{"compound": "monoclinic V6O13 (hexavanadium tridecaoxide)", "space_group": "C2/m", "experiment": "volume 11.49 Å³/atom (diffraction)", "method": "rVV10", "V/N [Å3/atom]": 12}
{"compound": "monoclinic NaB3O5 (sodium triborate)", "space_group": "P21/c", "experiment": "volume 11.12 Å³/atom (diffraction)", "method": "HSEsol", "V/N [Å3/atom]": 11}
{"compound": "tetragonal strontium acetylide", "space_group": "I4/mmm", "experiment": "volume 19.09 Å³/atom (diffraction)", "method": "LDA", "V/N [Å3/atom]": 18}
{"compound": "cubic lutetium dihydride", "experiment": "volume 10.62 Å³/atom (diffraction)", "method": "r2SCAN0", "V/N [Å3/atom]": 10}
{"compound": "B1 tantalum(IV) carbide", "experiment": "volume 11.04 Å³/atom (diffraction)", "method": "PBE", "V/N [Å3/atom]": 11}
{"compound": "orthorhombic Re3B", "space_group": "Cmcm", "experiment": "volume 12.21 Å³/atom (diffraction)", "method": "PBE+D3", "V/N [Å3/atom]": 12}
{"compound": "Cr7C3", "space_group": "Pnma", "experiment": "volume 9.63 Å³/atom (diffraction)", "method": "OFR2", "V/N [Å3/atom]": 9}
{"compound": "Ba3MgTa2O9", "space_group": "P-3m1", "experiment": "volume 13.65 Å³/atom (diffraction)", "method": "r2SCAN+rVV10", "V/N [Å3/atom]": 14}
{"compound": "hcp thulium", "experiment": "volume 30.10 Å³/atom (diffraction)", "method": "OFR2", "V/N [Å3/atom]": 29}
{"compound": "calcite-type FeBO3", "space_group": "R-3c", "experiment": "volume 8.95 Å³/atom (diffraction)", "method": "r2SCAN", "V/N [Å3/atom]": 9}
{"compound": "VCl3", "space_group": "R-3", "experiment": "volume 22.62 Å³/atom (diffraction)", "method": "r2SCAN+D4", "V/N [Å3/atom]": 23}
{"compound": "rock-salt strontium monotelluride", "method": "BEEF-vdW", "V/N [Å3/atom]": 39}
{"compound": "orthorhombic PbCsI2Br", "space_group": "Pnma", "experiment": "PbCsI2Br (P21/m): volume 48.16 Å³/atom (295 K, diffraction)", "method": "PBEsol", "V/N [Å3/atom]": 44}
{"compound": "tetragonal CoSc2", "space_group": "I4/mcm", "experiment": "volume 19.04 Å³/atom (diffraction)", "method": "r2SCAN", "V/N [Å3/atom]": 19}
{"compound": "cubic Eu3S4 (trieuropium tetrasulfide)", "space_group": "I-43d", "experiment": "volume 20.52 Å³/atom (diffraction)", "method": "B3LYP", "V/N [Å3/atom]": 25}
{"compound": "LiMgPO4", "space_group": "Pnma", "experiment": "volume 10.05 Å³/atom (diffraction)", "method": "r2SCAN+D3", "V/N [Å3/atom]": 10}